DFT results

| Compound | Space group | Case | Functional | Remark | Result | lab value |
|---|---|---|---|---|---|---|
| ordered Cd0.6Zn0.4S (010) surface | Cm | t_film = 7.9 Å | DFT-PBEsol | - | mean distance to the nearest neighbour 2.357 Å; distance between the film's outermost nuclei 6.555 Å; shortest distance between two atoms 2.251 Å | - |
| silver(II,III) oxide (Ag3O4) | P21/c | V_Ag^{×} defect (site 2 of 2), 28-atom supercell | DFT-PBEsol | - | mean outward shift of the defect site's first shell of neighbours 0.211 Å; largest shift of a host atom 0.320 Å | - |
| cesium hexaiodotellurate (Cs2TeI6) | Fm-3m | Hf_Te defect, on 1 of 4 sublattice sites | PET-MAD-S 1.6 (machine-learned potential) | - | substitution energy -4.6 eV | - |
| zinc-blende InSb | F-43m | (110) surface, 11.5 Å film | MS2 | doubtful: it includes the strain energy of another functional's geometry | surface energy 0.5 J/m² | - |
| MgCd3HgTe5 | Imm2 | neutral Cd vacancy (site 2 of 3), 30-atom cell | DFT-PBE | doubtful: the moment doesn't fit the electron count, so bands are partly filled on this k-mesh | net spin moment of the cell 1.153 μB; largest spin moment on one atom 0.101 μB | - |
| ordered Ga0.75Al0.25As (11-20) surface | P3m1 | t_film = 8.0 Å | DFT-PBEsol | - | ionization potential 5.3 eV | - |
| α-copper indium diselenide (110) surface | - | t_film = 8.2 Å | DFT-PBE | - | ionization potential 5.0 eV | CuInSe2 (I-42d): ionisation energy 5.65 eV (single crystal, (011) face, photoelectron spectroscopy) |
| silicon dioxide (SiO2) | - | (100) slab, film thickness ~8 Å | DFT-PBE | - | lattice constant a 2.693 Å; lattice constant b 4.234 Å; mean distance to the nearest neighbour 1.744 Å; height between the outermost atoms 8.153 Å | - |
| eta-Sn4Au (001) surface | Ccce | t_film = 9.8 Å | optB88-vdW | - | surface energy 0.5 J/m² | - |
| gallium orthophosphate (GaPO4) | I-4 | - | DFT-PBE | - | volume 16 Å³ per atom | GaPO4 (P3121): volume 12.60 Å³/atom (173 K, diffraction) |
| In3GaAlSb5 | R3m | neutral In vacancy (site 1 of 3), 40-atom cell, from the pure elements | DFT-PBEsol | - | defect formation energy 1.8 eV | - |
| BiPdSb (001) surface | P-1 | t_film = 12.6 Å | PET-OMat-S (machine-learned potential) | - | surface energy 0.3 J/m² | - |
| ZrCuSi2 | P4/nmm | (100) surface, 3.7 Å film | DFT-PBEsol | - | calculated band gap 0.0 eV | - |
| ReW6 | C2/m | substitutional vanadium on the W site (next to 2 Re and 6 W), x_V = 16.7% | DFT-PBEsol | - | density of states within about 0.4 eV of the Fermi level 0.547 states/eV per atom | - |
| MoGeSi | I4mm | (110) surface, 9.3 Å film | DFT (LDA) | - | work function 4.5 eV | - |
| ordered TaMoSe2.5S1.5 | - | 2D form | DFT-r2SCAN | - | work function 5.7 eV | - |